Experimentally, HfB2 (P6/mmm) has a bulk modulus of 282 GPa (powder, radial X-ray diffraction under pressure). According to DFT (r2SCAN), AlB2-type hafnium diboride in #191 has a B0 of 257 GPa.
According to DFT (LDA), CuPt2Ir2 in #164 has a B0 of 313 GPa.